Within r2SCAN, Ac2BiO2 (I4/mmm, tetragonal) is found to have a B_0 of 58 GPa. Within r2SCAN, LiInSiO4 olivine is found to have an average volume per atom of 11.0 Å³/atom. In experiments on it, the volume is 11.02 Å³/atom (293 K, diffraction). Ga2Al2SiO8 (C2/m, monoclinic) was studied in r2SCAN, where its theoretical density equals 4.53 g/cm3, its decomposition energy (negative if stable) equals 56 meV per atom and its cohesive energy per atom equals 5.82 eV atom⁻¹. Within LDA, Sc5O2 (C2/m) is found to have a calculated bandgap energy of 0.00 eV. Within r2SCAN, FeZr31N32 (Pm-3m, cubic) (remark: the magnetic order is undecided) is found to have a maximum on-site magnetic moment of 3.30 Bohr magnetons, a μ_0M of 0.00 T and an absolute DOS spin polarization at E_F of 0.00 %. Within r2SCAN, Sr2AgZn(001) surface (Amm2, orthorhombic) is found to have a specific surface energy of 0.39 J/m². Within r2SCAN+rVV10, 4M-YSeF is found to have a crystal elongation from the Wulff construction of 1.06, a particle flatness (Wulff model) of 1.126, an area fraction of the dominant facet family in the Wulff shape of 52 %, a surface energy weighted by Wulff facet area fractions of 0.75 J/m², an E_f of a 5 nm nanoparticle of -3.088 eV atom⁻¹ and a sphericity of the Wulff shape of 0.88. Within r2SCAN, YCuSn (P6_3mc, hexagonal) is found to have an E_form of -0.67 eV atom⁻¹. SrCu4As2 (R-3m, rhombohedral) was studied in PBEsol, where its average volume per atom equals 16.4 Å³/atom. Experimentally, SrCu4As2 (R-3m) has a volume of 17.08 Å³/atom (diffraction). K2NiF4-type K2ZnF4 was studied in r2SCAN+U, scaled to measurement, where its photoluminescence (PL) emission energy of divalent manganese from r2SCAN with a Hubbard U correction equals 1.99 eV. HgSb2O6 (P-31m, trigonal) was studied in r2SCAN, where its lowest energy change on exchanging the positions of two dissimilar atoms equals 4.87 eV. Ti3Ir3Al2 (R3m, rhombohedral) was studied in r2SCAN, where its maximum on-site magnetic moment equals 1.42 Bohr magnetons, its μ_0M equals 0.00 T and its lowest energy among non-FM spin configurations, referenced to FM equals -8 meV per magnetic atom. Within r2SCAN+rVV10, CuIn31Sn16Se16 (P2, monoclinic) is found to have a G of 17 GPa and a Young's modulus of 45 GPa. Within r2SCAN, Sc5Sb4Te (Immm, orthorhombic) (remark: 98% if the elements aren't told apart) is found to have an area fraction of the dominant facet family in the Wulff shape of 65 %. PdHf6Mo11O48 (Cm, monoclinic) was studied in r2SCAN+rVV10, where its net spin moment equals 0.00 μ_B/atom. Pt15Sc16SbO56 (R-3m, rhombohedral) was studied in r2SCAN, where its theoretical density equals 8.02 g/cm3, its decomposition energy (negative if stable) equals 23 meV per atom, its cohesive energy per atom equals 5.70 eV atom⁻¹ and its DOS at E_F equals 0.11 per eV per atom.